{"compound": "BeZnS2", "space_group": "P-4m2", "system": "uniaxial [001] strain of +1.5%", "method": "mBEEF", "cell volume per atom [Å³/atom]": 17.2}
{"compound": "Cd8Al", "space_group": "I4/mmm", "method": "HSE03", "cell volume per atom [Å³/atom]": 21.9}
{"compound": "Ba2As", "space_group": "I4/mmm", "method": "DFT-PBEsol", "cell volume per atom [Å³/atom]": 35.7, "observed": "volume = 38.07 Å³/atom (diffraction)"}
{"compound": "AgCuPS4", "space_group": "I-4", "system": "(001) in-plane biaxial strain of -3%", "method": "hybrid DFT (HSE06)", "cell volume per atom [Å³/atom]": 21.7}
{"compound": "SrMg5", "space_group": "P6/mmm", "method": "DFT (r2SCAN)", "cell volume per atom [Å³/atom]": 27.9}
{"compound": "Ca3GeO", "space_group": "Imma", "method": "hybrid DFT (HSE06)", "cell volume per atom [Å³/atom]": 21.0, "observed": "Ca3GeO (Pm-3m): volume = 21.14 Å³/atom (diffraction)"}
{"compound": "AuGaTe2", "space_group": "P1", "method": "DFT (LDA)", "cell volume per atom [Å³/atom]": 25.8}
{"compound": "MoNiAs", "space_group": "P-62m", "method": "MACE-MPA-0 (machine-learned potential)", "cell volume per atom [Å³/atom]": 13.4}